| crystal | symmetry | theory | volume [Å³ per atom] | experiment |
|---|---|---|---|---|
| CaPbTe2 | R-3m | r²SCAN+rVV10 | 33 | - |
| Bi4MnFe3O12 | P1 | r²SCAN+U | 13 | - |
| Hf2NbIn | Cmcm | DFT (r2SCAN) | 21 | - |
| Ba4Fe2S4I5 | I4/m | DFT (r2SCAN) | 33 | volume 32.34 Å³/atom (153 K, diffraction) |
| CuVO(SeO3)2 | P2_1/c | r²SCAN+U | 14 | volume 13.36 Å³/atom (diffraction) |
| CuBC4N4 (copper(I) tetracyanoborate) | P-43m | rev-vdW-DF2 | 16 | - |
| CrSBr | F-43m | DFT (r2SCAN) | 23 | - |
| MnVO4 | Cmcm | hybrid DFT (HSE06) | 12 | - |
| orthorhombic perovskite SrNbO3 | - | DFT (r2SCAN) | 13 | volume 13.07 Å³/atom (diffraction) |
| Ho2Ir2Si | C2/c | DFT (r2SCAN) | 19 | - |
| hexagonal perovskite Ba3TmRu2O9 | - | DFT (r2SCAN) | 14 | volume 14.37 Å³/atom (diffraction) |
| CuBeGaSe3 | I-42d | DFT (r2SCAN) | 20 | - |